crystal & symmetry & case & method & remark & result & observed \\
\hline
Ba2ZrTiO6 & #123 & - & GGA-PBEsol & doubtful & electron effective mass 0.67 electron masses & - \\
wurtzite AlSb & #186 & (10-10)-plane biaxial strain: -0.75% & HSE06@PBE & - & computed smallest direct gap 1.510 eV & unstrained AlSb (F-43m): smallest direct gap = 2.2 eV \\
Pb5SSeTe3 & #107 & - & GGA-PBE & - & electron effective mass 0.21 electron masses & - \\
Cu2CoAuP2 & #31 & - & GGA-PBE & - & formation energy 0.0 eV per atom & - \\
CuGeO2 & #36 & (001)-plane biaxial strain: -3% & GGA-PBE & - & longest distance from Cu to its first shell of neighbours 2.074 Å; strain normal to the (001) plane 1.573 % & - \\
Cu2O & Pn-3m & at 6 GPa & rigid-ion Morse (force field) & - & volume 12 Å³ per atom & Cu2O (Pn-3m) at ambient pressure: volume = 12.97 Å³/atom (diffraction) \\
antiperovskite Fe3GaC & - & - & GGA-PBE & - & density 7.786 g/cm³; mean distance to the nearest neighbour 2.036 Å; lattice constant a 3.760 Å; mean distance from the Fe site to its 2 nearest neighbours 1.880 Å & - \\
Gd2Pt6Al3 & R-3c & - & PBE+U & - & volume 18 Å³ per atom & - \\
PdAu2In3 & P3m1 & on the lattice of NiAu2In3 & r2SCAN meta-GGA & doubtful & density of states within about 0.2 eV of the Fermi level 0.271 states/eV per atom & - \\
WReTe4 & #187 & in the TiReTe4 lattice & rev-vdW-DF2 & - & density of states within about 0.2 eV of the Fermi level 0.461 states/eV per atom & - \\
2H-ScCuO2 & - & external pressure of 3 GPa & GGA-PBE & - & lattice constant a 3.207 Å; density 4.571 g/cm³; mean distance to the nearest neighbour 1.913 Å; mean distance from the Sc site to its 6 nearest neighbours 2.114 Å & ScCuO2 (P63/mmc) at ambient pressure: a = 3.218, c = 11.405 Å (250 K, diffraction) \\
La4CuFeO8 & #65 & - & r2SCAN meta-GGA & - & largest spin moment on one atom 3.490 μB & - \\
Ag2Cu3NiSn2 & #6 & -4.5% strain along [010], no Poisson relaxation & GGA-PBE & - & mean distance to the nearest neighbour 2.640 Å; shortest distance from Ni to its first shell of neighbours 2.624 Å; longest distance from Ni to its first shell of neighbours 3.130 Å & - \\
Pb3S2Se & I4/mmm & +0.5% uniaxial strain along [001] & PW91 & - & computed band gap 0.4 eV & - \\
YSc7N8 & #10 & (001)-plane biaxial strain: -4.5% & revPBE & - & volume 11 Å³ per atom & - \\
SnS2 & - & 2D sheet & GGA-PBEsol & - & electron effective mass 0.35 electron masses & - \\